[PBE] rock-salt nickel oxide, under 20 GPa pressure (remark: doubtful): density of states within about 0.2 eV of the Fermi level = 0.879 states/eV per atom, mean Fermi velocity = 4.278 10⁵ m/s
[PBEsol] In4Al2P3As3 (space group Cm) (remark: without LO-TO splitting): highest zone-center phonon frequency = 388 cm-1
[PBE] YScInN3 (space group P-3m1), +2% biaxial strain in the (0001) plane: volume = 13.5 Å³/atom
[PBE+U] VCdTlO4 (space group Cmcm): lattice constant a = 5.969 Å, lattice constant b = 9.836 Å, lattice constant c = 7.648 Å
[PBE] TiO2 (space group Cmc21): volume = 24.8 Å³/atom; vs expt.: TiO2 (P42/mnm): volume 10.40 Å³/atom (diffraction)
[LDA] ordered In0.5Ga1.5O3 (space group Cm): volume = 10.7 Å³/atom
[PBEsol] ZrPb2GeN4 (space group Cm), -3% biaxial strain parallel to (100): hole mass (harmonic mean over directions) = 0.673 m_e, energy relative to the unstrained cell = 14.23 meV/atom, mean in-plane stress, positive in tension = -4.613 GPa
[MACE-MPA-0 (machine-learned potential)] TlSbHf2O6 (space group Amm2): lowest optical phonon at the zone centre (negative if imaginary) = -53.46 cm⁻¹
[SevenNet-l3i5 (machine-learned potential)] AlInLaScO6 (space group R3): lowest optical phonon at the zone centre (negative if imaginary) = 114.6 cm⁻¹
[PBE+U] NiS2O5 (space group C2/c): net magnetic moment = 0.00 μB/atom
[LDA] Sn2NCl (space group R-3m): formation energy = -0.41 eV/atom
[CHGNet 0.3.0 (machine-learned potential)] L12 InPt3 (space group Pm-3m): bulk modulus = 184 GPa
[HSE06] PbCl2, sheet, +3% biaxial strain in its plane: computed band gap = 3.94 eV
[PBE] Ni3IrGe2Si2 (space group Pm), +1% biaxial strain parallel to (001): density of states within about 0.2 eV of the Fermi level = 0.298 states/eV per atom, energy relative to the unstrained cell = 2.031 meV/atom, mean in-plane stress, positive in tension = 2.431 GPa
[rVV10] Bi8Se3P (space group P3m1): volume = 31.7 Å³/atom
[PBE] Zn4SSe2Te (space group Pm): mean electron effective mass = 0.11 m_e